Calculated properties

We ran vdW-DF2 on Heusler Pd2ZrAl and found that its E_form is -0.76 eV per atom.

When Cs3Sb2Br9 in P-3m1 is calculated with LAK, the average volume per atom is 38.4 Å³ per atom. Measurements on Cs3Sb2Br9 (P-3m1) find a volume of 37.80 Å³/atom (diffraction).